Calculated properties

With r²SCAN, we obtain for NiPt2W (Pmmm) a mean atomic volume of 14.1 A^3/atom. Calculations on BiAg3S4 (I-42m) with rev-vdW-DF2 yield a mean atomic volume of 25.5 A^3/atom. Calculations on MoN (P63/mmc) (+1.2% biaxial strain in the (10-10) plane) with r²SCAN yield a mean atomic volume of 10.1 A^3/atom. As measured, unstrained MoN (P63mc) has a volume of 10.01 Å³/atom (diffraction). With GGA-PBEsol, we obtain for monoclinic NiP2 (C2/c) (-1.5% biaxial strain in the (010) plane) a mean atomic volume of 13.9 A^3/atom. In experiments on unstrained NiP2 (C2/c), the volume is 14.50 Å³/atom (diffraction). Calculations on Mn3Al2Hf (P4/mmm) with HSE yield a mean atomic volume of 16.8 A^3/atom. With LDA, we obtain for RhPtMnHf (F-43m) a mean atomic volume of 15.2 A^3/atom. Calculations on pseudocubic Si3P4 (P-43m) with r²SCAN yield a mean atomic volume of 18.7 A^3/atom. Calculations on Tl2NaKI4 (P2/m) (-1.5% uniaxial strain along [100]) with r²SCAN yield a mean atomic volume of 41.5 A^3/atom.